Simulation summary

Calculations on cubic BTO with r2SCAN+rVV10 yield a volume of 12.6 Å^3/atom. In experiments on it, the volume is 12.86 Å³/atom (diffraction).
Calculations on Sc2O in P-3m1 (nonmagnetic calculation) with r²SCAN yield a volume of 15.6 Å^3/atom.
With r²SCAN, we obtain for Sm8IrPd7Sb16 in I-4m2 a volume of 24.2 Å^3/atom.
With HSE06+D3, we obtain for Zn4Te2SeS in I-42m a volume of 23.9 Å^3/atom.